## NaNdSe2 (space group R-3m)
r²SCAN+rVV10 results
cell volume per atom: 27 Å3/atom

## monoclinic BiSb₄Te₂ (space group No. 12)
r²SCAN+D4 results
cell volume per atom: 32 Å3/atom

## rhombohedral barium palladium nitride (Ba₉Pd₆N₂) (space group No. 148)
r²SCAN results
cell volume per atom: 31 Å3/atom

## ThWCoSi2 (space group Cccm)
r²SCAN results
cell volume per atom: 17 Å3/atom

## ZrPd2Pt (space group Cmcm)
r²SCAN results
cell volume per atom: 16 Å3/atom

## monoclinic Bi₂Se₃ (bismuth selenide) (space group No. 15)
rev-vdW-DF2 results
cell volume per atom: 30 Å3/atom
expt.: Bi2Se3 (R-3m): volume 28.38 Å³/atom (diffraction)

## CsHf2Ti4GaSi9Te2 (space group Pmm2)
r²SCAN+rVV10 results
cell volume per atom: 18 Å3/atom

## tetragonal Rb₂Rh₄SiAs₃ (space group No. 99)
r²SCAN results
cell volume per atom: 23 Å3/atom

## monoclinic strontium scandium indium telluride (SrSc₇In₈Te₁₆) (space group No. 12)
r²SCAN results
cell volume per atom: 31 Å3/atom

## tetragonal potassium calcium arsenide (KCaAs) (space group No. 129)
r²SCAN results
cell volume per atom: 33 Å3/atom

## FeSi22O44(PO4) (space group P1)
r²SCAN results
cell volume per atom: 13 Å3/atom

## cubic tungsten technetium silicide (WTc₂Si) (space group No. 225)
r²SCAN results
cell volume per atom: 14 Å3/atom

## tetragonal Ca₃V₂H₄Si₂O₈ (space group No. 122)
r²SCAN results
cell volume per atom: 11 Å3/atom

## BeSiB2 (space group I41/amd)
r²SCAN results
cell volume per atom: 9 Å3/atom

## monoclinic praseodymium holmium tantalum nitride (Pr₂HoTaN₄) (space group No. 15)
GGA-PBEsol results
cell volume per atom: 14 Å3/atom

## orthorhombic thorium germanide (ThGe) (space group No. 63)
r²SCAN results
cell volume per atom: 27 Å3/atom
expt.: ThGe (Fm-3m): volume 27.72 Å³/atom (diffraction)